1. rubidium nickel rhenium oxide (RbNiRe₂O₈) (P3̄): PBE+U volume 18.0 Å³/atom
2. ordered Sn₀.₂Si₀.₈ (R3m): WC volume 22.9 Å³/atom
3. Pb4SSe2Te (R3m), -1% biaxial strain in the (0001) plane: GFN1-xTB (tight binding) volume 26.2 Å³/atom
4. Sn2CO6 (C222), at 3 GPa: PET-OMat-S (machine-learned potential) volume 16.0 Å³/atom
5. strontium hafnium zirconium oxide (Sr₂HfZrO₆) (P4/mmm): MACE-MPA-0 (machine-learned potential) volume 14.5 Å³/atom
6. cubic TiSrO₃ (Pm3̄m): PET-OMAD-S+D3(BJ) (machine-learned potential) volume 11.5 Å³/atom; vs expt.: volume 11.91 Å³/atom (diffraction)
7. tin silicide (Sn₅Si₉) (R3m): PET-OMAD-S (machine-learned potential) volume 24.7 Å³/atom
8. alpha-Ta2C (P-3m1), -2% biaxial strain in the (0001) plane: PET-OMat-S (machine-learned potential) volume 13.6 Å³/atom; vs expt.: unstrained Ta2C (P-3m1): volume 13.77 Å³/atom (293 K, diffraction)
9. ordered In₀.₇₅Ga₀.₂₅Se (P3m1): PBE+D3(BJ) volume 28.2 Å³/atom
10. zirconium platinum selenide (ZrPt₃Se₈) (P2/m), (001) biaxial strain, ε = +1.6%: PBE+D3(BJ) volume 21.6 Å³/atom
11. tetragonal perovskite RuSrO₃ (I4/mcm), (001) biaxial strain, ε = +1.6%: PBEsol volume 12.1 Å³/atom; vs expt.: unstrained RuSrO3 (Pnma): volume 12.08 Å³/atom (diffraction)
12. AuCu3-type Pt₃Y: PBEsol volume 16.8 Å³/atom; vs expt.: volume 16.84 Å³/atom (diffraction)
13. ScInGa2O6 (R3), -1% biaxial strain in the (0001) plane: LDA volume 10.4 Å³/atom
14. PdNi3GeSi3 (Pm): r2SCAN+rVV10 volume 12.9 Å³/atom
15. niobium molybdenum nitride (NbMoN₂) (Imm2): MACE-MPA-0 (machine-learned potential) volume 10.5 Å³/atom
16. GaAlN2 (P-6m2): PBE volume 10.8 Å³/atom
17. gold cobalt arsenide (AuCoAs₂) (P3̄m1), (101̄0) biaxial strain, ε = +3%: PET-MAD-S 1.6 (machine-learned potential) volume 17.1 Å³/atom
18. titanium nickel silicide (TiNiSi₄) (R3̄m): PBEsol volume 14.4 Å³/atom
19. potassium iron tin oxide (K₂Fe₂Sn₂O₇) (P1̄): PBE+U volume 19.1 Å³/atom
20. cadmium mercury zinc sulfide (CdHgZn₂S₄) (P3m1), pressure: 4 GPa: MACE-MPA-0 (machine-learned potential) volume 22.0 Å³/atom
21. indium manganese titanium telluride (In₂MnTiTe₄) (I4̄2m): PBEsol volume 28.8 Å³/atom
22. ordered Mg₀.₅Zn₀.₅Se (R3̄m): PBEsol volume 19.3 Å³/atom
23. lithium tantalum oxide (LiTaO₃) (P4/mbm): r²SCAN volume 11.4 Å³/atom; vs expt.: LiTaO3 (R3c): volume 10.56 Å³/atom (diffraction)
24. dhcp Al (P63/mmc), at 3 GPa: PBEsol volume 15.8 Å³/atom; vs expt.: Al (Fm-3m) at ambient pressure: volume 16.60 Å³/atom (diffraction)
25. CaS3 (Pmm2): LAK (remark: doubtful: the k-mesh, or the interpolation on it, may be too coarse) volume 22.1 Å³/atom
26. intermetallic MnZn₃ (P4/mmm), (001) biaxial strain, ε = +1.6%: PBEsol volume 13.2 Å³/atom; vs expt.: unstrained MnZn3 (Pm-3m): volume 14.38 Å³/atom (diffraction)
27. niobium molybdenum nitride (Nb₂MoN₃) (P6̄m2), +3% strain applied along the [11̄00] axis: MACE-MPA-0 (machine-learned potential) volume 10.8 Å³/atom
28. magnesium zinc aluminum oxide (MgZnAl₄O₈) (F4̄3m): SevenNet-0 (machine-learned potential) volume 9.7 Å³/atom
29. Hf6C5 (C2/m), +0.8% biaxial strain in the (001) plane: PBEsol volume 13.6 Å³/atom
30. CaNa₂OF₂ (P4/mmm), -0.5% strain applied along the [001] axis: PET-MAD-S 1.6+D3(BJ) (machine-learned potential) volume 16.1 Å³/atom
31. manganese cadmium oxide (Mn₃Cd₃O₈) (C2/m), +0.75% strain applied along the [010] axis: MACE-MPA-0 (machine-learned potential) volume 12.9 Å³/atom
32. Cu2Ti3TeP6O24 (R3), -1.5% biaxial strain in the (0001) plane: PBEsol volume 12.5 Å³/atom